Computed values

[PET-OMat-S (machine-learned potential)] MnFe3 (space group Pm-3m): formation energy from the elements = 0.06 eV per atom
[DFT-PBE] TaNbSSe3 (space group #156), neutral missing Se atom (site 1 of 6), vs. pure elements, 36 atoms/cell (remark: doubtful: it includes the strain energy of another functional's geometry): E_form = 2.02 eV
[DFT-PBE] Li5PCl2 (space group #10): density = 1.537 g/cm^3, ⟨dNN⟩ = 2.448 Å, a-axis lattice constant = 7.136 Å, lattice parameter b = 4.128 Å, unit-cell parameter c = 10.02 Å, cell angle beta (conventional cell) = 91.29 °
[DFT-PBE] Ti3Sn (space group #221): mean atomic volume = 18.1 Å³ per atom
[PET-MAD-S 1.6 (machine-learned potential)] Ta2Nb3N5 (space group Amm2): formation energy from the elements = -1.37 eV per atom
[DFT (r2SCAN)] orthorhombic Cu2GeSe3 (space group Imm2) (remark: doubtful: it includes the strain energy of another functional's geometry): formation energy from the elements = -0.30 eV per atom; vs experimental value: formation enthalpy -173.9 kJ/mol (298 K, EMF)
[SevenNet-l3i5 (machine-learned potential)] AlCu (space group P-6m2), Si substituting for Al, 1 in 18: energy of substitution = 0.51 eV
[HSE03] Cu2GaAlO4 (space group #12), neutral missing O atom (next to 3 Al and 1 Cu), 32-atom supercell at +2.4% (10-10) epitaxial strain: computed width of the largest electronic gap close to EF = 1.893 eV, computed HOMO-LUMO gap = 1.893 eV; vs experimental value: undoped CuAl0.5Ga0.5O2 (alloy, R-3m): band gap 2.84 eV (optical absorption)
[PW91] Pt (remark: doubtful): D(E) averaged from about 0.4 eV below to about 0.4 eV above EF = 1.515 states/eV per atom
[PET-OMat-S (machine-learned potential)] InGa5Al2As8 (space group #6): incompressibility = 59 GPa
[HSE06@PBE] AgInS2(11-20) surface (space group #166), 7.6 Å slab: computed Eg (direct) = 3.569 eV; vs experimental value: bulk AgInS2 (chalcopyrite, I-42d): band gap 1.9 eV
[SevenNet-0 (machine-learned potential)] Mn2Fe3Ni7 (space group #69): incompressibility = 135 GPa
[DFT-PBEsol] GaAl2P3(11-20) surface (space group #156), 3.9 Å slab: ionization potential (IP) = 5.88 eV
[DFT-PBE] monoclinic HfO2 (space group P21/c), (010) surface, 5.2 Å film: E_vac − E_CBM = 2.06 eV; vs experimental value: HfO2 (phase not stated): electron affinity 2.5 eV
[DFT (LDA)] YPtBi (space group F-43m), Cu substituting for Pt, 12.5% Cu: computed HOMO-LUMO gap = 0.000 eV
[DFT-PBEsol] InGa2N3 (space group #119), neutral missing Ga atom, +2% biaxial strain in the (001) plane of the ordered structure, 30-atom supercell: mean radial displacement of the defect's first coordination shell (positive outward) = 0.310 Å, largest atomic shift in the host crystal = 0.340 Å